* SrTi2Pt2 (I4/mmm): PET-OMat-S (machine-learned potential) (remark: without LO-TO splitting) ω_max(Γ) 274 cm⁻¹
* ordered Rb0.5Cs0.5YS2 (P-6m2): PBEsol+SOC m_h* (harmonic average over directions) 0.798 m₀, Voigt–Reuss–Hill shear modulus 27.55 GPa, Hill-averaged Young's modulus 68.87 GPa, c11 83.47 GPa, c12 28.12 GPa
* ZrCaN2 (R-3m), +0.5% biaxial strain in the (0001) plane: PBEsol E_strain 0.841 meV per atom, half-trace of the in-plane stress tensor (compression negative) 2.127 GPa
* ordered Cd0.6Mg0.4S0.8Te0.2 (R3m): PBEsol frequency of the lowest Γ-point optical mode (negative values denote imaginary frequencies) 26.83 cm⁻¹
* tin(IV) selenide (I-42d): HSE06 (remark: without LO-TO splitting) ω_max(Γ) 247 cm⁻¹
* Ag5Ti (P-62m), on the lattice of ScAg5: r2SCAN ρ(300 K) 33.5 μΩ·cm
* ordered PbGe0.25Sn0.75 (P2): PET-OMat-S (machine-learned potential) (remark: without LO-TO splitting) ω_max(Γ) 178 cm⁻¹
* NbCo2Si2 (I4/mmm), on the lattice of Co2HfSi2: PET-OMat-S (machine-learned potential) frequency of the lowest Γ-point optical mode (negative values denote imaginary frequencies) 119.2 cm⁻¹
* Hf2Mg3 (R-3m): PBEsol frequency of the lowest Γ-point optical mode (negative values denote imaginary frequencies) 61.36 cm⁻¹
* ordered Hg0.25Zn0.75Se0.25Te0.75 (Pmm2): SevenNet-l3i5 (machine-learned potential) bulk modulus B 43 GPa
* ordered Ba0.5Sr0.5Ga2O4 (P-31m): DSH calculated band gap E_g 6.43 eV
* Bi2Ag2O2SSe (P4mm): rVV10 (remark: without LO-TO splitting) ω_max(Γ) 397 cm⁻¹
* ordered In0.5Ga0.25Al0.25P (Cm): B1WC calculated E_g (direct) 1.936 eV
* HfTlS2Cl (P21/m): BEEF-vdW mean atomic volume 27.8 Å3/atom
* NbPt2S2Se4 (P3m1): rVV10 calculated band gap E_g 0.00 eV
* ceria (cerium dioxide), -1.5% biaxial strain in the (110) plane: revTPSS mean atomic volume 13.2 Å3/atom [measured: unstrained CeO2 (Fm-3m): volume 13.20 Å³/atom (diffraction)]